DFT results

Within rSCAN, an atomically thin sheet of WSSe (remark: doubtful) is found to have an E_vac − E_CBM of 4.0 eV.
As substituting for S in a sheet of InGaSSe (1 in 9) was studied in DFT (PBEsol), where its calculated maximum gap around the Fermi energy equals 1.050 eV and its calculated energy gap between occupied and unoccupied states equals 0.171 eV.
Within TPSS, VAlSb (P3₁12, no. 151) is found to have a magnetization M of 0.2 μ_B/atom.
Cd3Hg3SeS2Te3 (Cm) was studied in DFT (PBEsol), where its ΔH_f equals -0.3 eV per atom.
Va_Ge⁰ (site 3 of 3) in ordered Sn₀.₅Ge₁.₅SiN₄ (Pm, no. 6) (28-atom cell) was studied in DFT-LDA, where its total magnetic moment per cell equals 4 μ_B and its max. atomic spin moment m_s equals 1.045 μ_B.
Within DFT-LDA, Ta2WVO8 (P2/m) is found to have a volume of 11 Å^3/atom.
ScF3 (R-3c) was studied in PET-MAD-S 1.6 (machine-learned potential), where its volume equals 16 Å^3/atom. Experiment gives ScF3 (Pm-3m) a volume of 16.15 Å³/atom (300 K, diffraction).
Vanadium replacing Cr in lithium chromate (Cmcm, no. 63) (12.5% V) was studied in r2SCAN meta-GGA, where its total magnetic moment per cell equals 1 μ_B and its max. atomic spin moment m_s equals 0.235 μ_B.
Within DFT (PBE), the titanium monosilicide(010) surface (Cmmm, no. 65) (8.2 Å film) is found to have a vacuum work function of 3.6 eV.
Within DFT-LDA, the ordered Sn₀.₅Si₀.₅O₂(010) surface (P2₁2₁2, no. 18) (4.9 Å film) is found to have an ionisation energy of 8.4 eV.
P_O (next to 3 Mg and 3 Zn) in ordered Mg₀.₅Zn₀.₅O (R-3m, no. 166) (1 in 16) was studied in DFT (PBE), where its calculated maximum gap around the Fermi energy equals 0.820 eV and its calculated energy gap between occupied and unoccupied states equals 0.000 eV. Experiment gives Mg0.5Zn0.5O (alloy) a band gap of 4.5 eV (film, metastable solid solution).
Va_Si⁰ in ordered Sn₀.₇₅Si₀.₂₅C (P-43m, no. 215) (32-atom cell, from the pure elements) was studied in r2SCAN+D3(BJ) (remark: doubtful: it includes the strain energy of another functional's geometry), where its defect formation enthalpy ΔH_f equals 7.9 eV.
Hᵢ⁰ in Ag₂CdO₄ (I4₁/amd, no. 141) (28-atom cell) was studied in DFT (PBE) (remark: doubtful: the moment doesn't fit the electron count, so bands are partly filled on this k-mesh), where its calculated maximum gap around the Fermi energy equals 0.530 eV and its calculated energy gap between occupied and unoccupied states equals 0.000 eV.
the In₂NAs(11-20) surface (P3m1, no. 156) (5.8 Å film) was studied in DFT (PBEsol), where its ionisation energy equals 5.0 eV.
Ta₂NbC₃ (R32, no. 155) was studied in DFT (PBE), where its D(E) averaged from about 0.4 eV below to about 0.4 eV above E_F equals 0.735 states/eV per atom.
Within r2SCAN meta-GGA, the orthorhombic perovskite SZO(100) surface (Pnma, no. 62) (5.8 Å film) is found to have an ionisation energy of 5.3 eV.
Within HSE06@PBE, an atomically thin sheet of α-molybdenum trichloride (1 layer) is found to have an E_vac − E_CBM of 4.3 eV.
The (010) surface plane of cotunnite (lead(II) chloride) (Pnma, no. 62) (4.5 Å film) was studied in GLLB-SC, where its calculated band gap equals 5.7 eV. In the lab, PbCl2 (Pnma) shows a band gap of 4.86 eV (probably a direct gap, at an unstated temperature, from optical spectra, on microcrystals embedded in NaCl).
Within DFT (PBE), ordered Hf₀.₅Ti₀.₅SiGe (P2, no. 3) is found to have a calculated band gap of 0.0 eV.
Within MACE-MPA-0 (machine-learned potential), the molybdenum(110) surface (20.1 Å film) is found to have a surface energy per unit area of 2.8 J m⁻². In the lab, Mo (Im-3m) shows a mean surface energy of 1.96 J/m² (at melting point).
Within DFT (PBE), palladium is found to have a volume of 15 Å^3/atom. When it is measured, the volume is 14.75 Å³/atom (diffraction).
Within DFT (PBE), a slab model of the (111) surface of PdAl₂ (about 14 Å thick, with Sc for the outermost Al) is found to have a mean nearest-neighbour (NN) spacing of 2.581 Å, a distance between the outermost atomic planes of 12.54 Å and a minimum distance d_min from a substitution site to any atom in the rest of the slab of 2.661 Å.
Within MACE-MPA-0+D3(BJ) (machine-learned potential), the chalcopyrite copper indium sulfide(110) surface (5.8 Å film) is found to have a surface energy per unit area of 0.7 J m⁻².
Fe₂W₂Ni (Cmmm, no. 65) was studied in PET-OMat-S (machine-learned potential), where its bulk modulus B equals 230 GPa.